Computed values

| Compound | Symmetry | Case | Theory | Remark | top zone-centre optical mode [cm^-1] | observed |
|---|---|---|---|---|---|---|
| Cd₂SSe | P4̄m2, No. 115 | - | vdW-DF2 | without LO-TO splitting | 238 | - |
| OsAl₂ | I4/mmm, No. 139 | -0.8% biaxial strain in the (001) plane | r²SCAN | without LO-TO splitting | 474 | - |
| FeAg₃ | Pm3̄m, No. 221 | on the lattice of AlAg3 | GGA-PBE | without LO-TO splitting | 164 | - |
| In₂WO₆ | P4₂/mnm, No. 136 | +2% biaxial strain in the (001) plane | GGA-PBE | without LO-TO splitting | 775 | - |
| InGa₂Al₃Sb₆ | Pm, No. 6 | - | GGA-PBEsol | without LO-TO splitting | 319 | - |
| molybdenum disulfide | - | atomically thin sheet, +1.6% uniaxial strain in its plane, at right angles to a shortest lattice vector | r²SCAN | without LO-TO splitting | 465 | - |
| tin monoxide | Pmn2₁, No. 31 | -0.5% biaxial strain in the (010) plane | PBE+D3(BJ) | without LO-TO splitting | 462 | - |
| L10 PtPd | P4/mmm | -0.5% biaxial strain in the (001) plane | rVV10 | without LO-TO splitting | 195 | - |
| In₂SeS | P6̄m2, No. 187 | +3% biaxial strain in the (0001) plane, other dimensions held | PET-MAD-S 1.6+D3(BJ) (machine-learned potential) | without LO-TO splitting | 263 | - |
| ScZr₃Al₁₂ | P4mm, No. 99 | - | MACE-MPA-0 (machine-learned potential) | without LO-TO splitting | 346 | - |
| hafnium ditelluride | P3̄m1, No. 164 | - | r2SCAN+rVV10 | without LO-TO splitting | 181 | - |
| aluminum arsenate | I4̄, No. 82 | -1% uniaxial strain along [001] | GGA-PBEsol | without LO-TO splitting | 949 | - |
| As₃Sb | Pm, No. 6 | at 0.5 GPa | DFT-LDA | without LO-TO splitting | 217 | - |
| lithium bismuthate | R3̄, No. 148 | - | MACE-MPA-0 (machine-learned potential) | without LO-TO splitting | 558 | - |
| TiPt7Si8 | Pm | - | MACE-MPA-0 (machine-learned potential) | without LO-TO splitting | 364 | - |
| wurtzite gallium arsenide | - | at 0.5 GPa | bond-order (force field) | without LO-TO splitting | 311 | GaAs (P63mc): highest zone-centre phonon 267 cm⁻¹ (nanostructure, Raman scattering at room temperature) |
| PbSi₇C₄Ge₄ | P3m1, No. 156 | - | SevenNet-l3i5 (machine-learned potential) | without LO-TO splitting | 810 | - |
| Hg₅SeTe₄ | I4/mmm, No. 139 | - | PET-OMAD-S (machine-learned potential) | without LO-TO splitting | 139 | - |
| MnCoNi₂B₄ | Pm, No. 6 | - | SevenNet-l3i5 (machine-learned potential) | without LO-TO splitting | 716 | - |
| aluminum thiophosphate | P4̄2c, No. 112 | +3% biaxial strain in the (001) plane, other dimensions held | PET-MAD-S 1.6+D3(BJ) (machine-learned potential) | without LO-TO splitting | 575 | - |
| Mo2Se3Te | P3m1 | -0.5% uniaxial strain along [11-20] | MACE-MPA-0+D3(BJ) (machine-learned potential) | without LO-TO splitting | 330 | - |
| HfPtS₂Se₂ | Pm, No. 6 | +4.5% shear strain between [010] and [100] | PBE+D3(BJ) | without LO-TO splitting | 328 | - |
| L12 ScPt3 | Pm-3m | - | GGA-PBEsol | without LO-TO splitting | 235 | - |
| 2H β-CuCNS | - | - | GGA-PBE | without LO-TO splitting | 2151 | CuCNS (3-layer polytype, R3m): highest zone-centre phonon 2173 cm⁻¹ (powder, Raman) |
| cesium hexachlorogermanate | Fm3̄m, No. 225 | -1.5% biaxial strain in the (001) plane | GGA-PBE | without LO-TO splitting | 287 | - |
| Hg₅S₄Se | Cm, No. 8 | - | PET-OMat-S (machine-learned potential) | without LO-TO splitting | 260 | - |
| Sn₄C₃Ge | Amm2, No. 38 | - | rev-vdW-DF2 | without LO-TO splitting | 524 | - |
| WMoO₆ | P4mm, No. 99 | - | DFT-LDA | without LO-TO splitting | 1039 | - |
| HgZnTe2 | R3m | on the lattice of CdZnTe2 | PET-MAD-S 1.6 (machine-learned potential) | without LO-TO splitting | 174 | - |
| HfMoN₂ | P3m1, No. 156 | - | MACE-MPA-0 (machine-learned potential) | without LO-TO splitting | 512 | - |
| ZrPtSe₄ | P2/m, No. 10 | +1.12% shear strain between [001] and [010] | SevenNet-0+D3(BJ) (machine-learned potential) | without LO-TO splitting | 206 | - |
| cadmium sulfide | P6₃/mmc, No. 194 | -1% uniaxial strain along [11-20] | GGA-PBEsol | without LO-TO splitting | 265 | CdS (F-43m): highest zone-centre phonon 246 cm⁻¹ (film, 4.1 nm, 100 K, in situ resonant Raman) |